DFT results

| compound | space group | case | functional | remark | result | experiment |
|---|---|---|---|---|---|---|
| C6H4BrNO | P21/c, #14 | under 6 GPa | rVV10 | - | computed electronic band gap 2.25 eV | - |
| Cd7BeS6Se2 | P3m1 | -2% biaxial strain in the (11-20) plane | r2SCAN | - | orientationally averaged effective hole mass (harmonic average) 0.480 m0; E_strained − E_unstrained 5.198 meV/atom; mean in-plane stress σ∥ (positive = tensile) -1.515 GPa | - |
| TaSe2 | R-3m | +1.6% uniaxial strain along [1-100] | HSE06+D3(BJ) | - | computed electronic band gap 0.00 eV | unstrained TaSe2 (P63/mmc): band gap = 0 eV (a metal, no gap) |
| C1 Li1 N1 | Pnma, #62 | shear strain of +1.2% between the [001] and [010] directions | HSE06+BSE | - | binding energy of the lowest Q = 0 exciton 3.440 eV; energy of the first bright exciton 3.962 eV; n_BSE(589 nm) 1.516 | - |
| Ba1 O3 P1 | Fm-3m, #225 | - | HSE06 | - | computed electronic band gap 2.01 eV | - |
| Cd1 Cl4 K2 | C2/m, #12 | - | LDA | - | me* 0.39 m0 | - |
| Co1 Mn1 Sn2 | P6/mmm, #191 | 120° magnetic order | PBEsol | doubtful | energy relative to the ferromagnetically initialized state 90.61 meV per Mn atom | - |
| MnFeSi2 | P21 | - | OFR2 | - | electronic DOS in a window of about ±0.2 eV centered on the Fermi energy 0.810 states/eV per atom; spin polarization ratio near the Fermi energy -21.12 %; maximum local spin moment 1.771 μ_B | - |
| Cu4 Hg5 Mn1 | P4/mmm, #123 | (001) biaxial strain, ε = +1.2% | PBEsol+DMFT | - | largest lasting magnetic moment of any d shell in the paramagnetic regime 3.638 μ_B; largest instantaneous d-electron local moment 3.728 μ_B | - |
| ScNbO4 | I41/a | - | SevenNet-0 (machine-learned potential) | without LO-TO splitting | highest phonon wavenumber at q = 0 (without LO–TO splitting) 754 cm^-1 | - |
| Al1 Mo1 Nb2 | Immm, #71 | - | r2SCAN | - | mean atomic volume 16.8 A^3/atom | - |
| RuRh2In3 | I4/mmm | +2.25% biaxial strain in the (001) plane, other dimensions held | WC | - | electronic DOS in a window of about ±0.4 eV centered on the Fermi energy 0.390 states/eV per atom | - |
| Mo1 S2 Se2 Ta1 | P-6m2, #187 | (0001) biaxial strain, ε = +0.8% | r2SCAN+rVV10 | - | electronic DOS in a window of about ±0.2 eV centered on the Fermi energy 0.454 states/eV per atom | - |
| Ba1 O12 S4 Sc2 | P-1, #2 | - | mBJ | - | orientationally averaged effective hole mass (harmonic average) 2.474 m0 | - |
| C8 Si5 V3 | P3m1, #156 | in the Ta3Si5C8 lattice | r2SCAN | - | magnetic moment per atom 0.19 μB per atom | - |
| Mg1 O2 Sn1 | Pmmn, #59 | - | r2SCAN | - | mass per unit volume 4.998 g/cc; mean nearest-neighbour distance 2.139 Å; a-axis length 3.071 Å; b 3.087 Å; lattice constant c 12.27 Å; average distance from the Mg site to its 5 nearest neighbors 2.154 Å | - |
| Ge2 N4 Si1 | I-42d, #122 | +1% strain applied along the [001] axis | PET-OMAD-S (machine-learned potential) | - | E_strained − E_unstrained 0.560 meV/atom; uniaxial stress σ (positive in tension) 1.696 GPa | - |
| Cr1 Mn3 Ni2 | Amm2, #38 | under 4 GPa | PBEsol | - | electronic DOS in a window of about ±0.2 eV centered on the Fermi energy 1.303 states/eV per atom | - |
| SrBiFeSnO6 | R3 | - | PBEsol | not the ground state; doubtful | orientationally averaged effective hole mass (harmonic average) 1.305 m0 | - |
| ordered Mg0.5Zn0.25Hg0.25S0.25Se0.75 | Pm, #6 | under 1 GPa | HSE06 | - | computed electronic band gap 1.90 eV | - |
| Al8 Au1 | I4/mmm, #139 | (100) biaxial strain, ε = -1.5% | r2SCAN | - | lattice constant c 3.917 Å; mass per unit volume 4.881 g/cc; mean nearest-neighbour distance 2.783 Å; shortest Al nearest-neighbour distance 2.774 Å; d_max from Al to its first coordination shell 2.874 Å; strain perpendicular to the (100) plane 1.054 % | - |
| Se2 Ti1 | R-3m, #166 | - | HSE06+D3(BJ) | - | electronic DOS in a window of about ±0.2 eV centered on the Fermi energy 0.097 states/eV per atom | - |
| ordered TiCo2Ga0.5Al0.5 | P4/mmm, #123 | - | MACE-MPA-0 (machine-learned potential) | - | G_VRH 70.67 GPa; E_VRH 186.7 GPa; C11 278.3 GPa; C12 100.5 GPa; C13 154.6 GPa; C33 196.1 GPa | - |
| Co1 Ni3 Sn3 | Cm, #8 | - | MACE-MPA-0 (machine-learned potential) | without LO-TO splitting | highest phonon wavenumber at q = 0 (without LO–TO splitting) 255 cm^-1 | - |
| Hf3Zr3Ru4Ir2 | P4/mmm | - | SevenNet-l3i5 (machine-learned potential) | - | ΔHf -0.77 eV atom⁻¹ | - |
| Ca2 Ge1 S4 | P21/m, #11 | -2.4% strain applied along the [001] axis | PBEsol | - | mean atomic volume 21.9 A^3/atom | - |
| C1 Cu1 Mn1 Sc2 | P4/mmm, #123 | - | r2SCAN | not the ground state; doubtful | compression modulus 105 GPa | - |
| S1 Se1 Zr1 | P-3m1, #164 | - | r2SCAN+D3(BJ) | - | a-axis length 3.726 Å; lattice constant c 24.02 Å; mass per unit volume 4.651 g/cc; mean nearest-neighbour distance 2.615 Å | - |
| Ba2 Ir1 O6 Pt1 | Fm-3m, #225 | - | vdW-DF | - | computed electronic band gap 0.00 eV | - |
| 1T-PdSe2 | P-3m1 | - | PBEsol+DMFT | - | largest lasting magnetic moment of any d shell in the paramagnetic regime 0.037 μ_B; largest instantaneous d-electron local moment 0.960 μ_B; mass enhancement m*/m 1.035 | - |
| Gd2Sn2O7 | C2/m | - | PBEsol | - | orientationally averaged effective hole mass (harmonic average) 2.099 m0; maximum local spin moment 6.782 μ_B | Gd2Sn2O7 (pyrochlore, Fd-3m): ordered moment = 6 μB (for Gd, 0.1 K, powder neutron diffraction) |
| Pt2 S1 Se5 Ti1 | P3m1, #156 | (0001) biaxial strain, ε = +3% | LDA | - | electronic DOS in a window of about ±0.2 eV centered on the Fermi energy 0.298 states/eV per atom | - |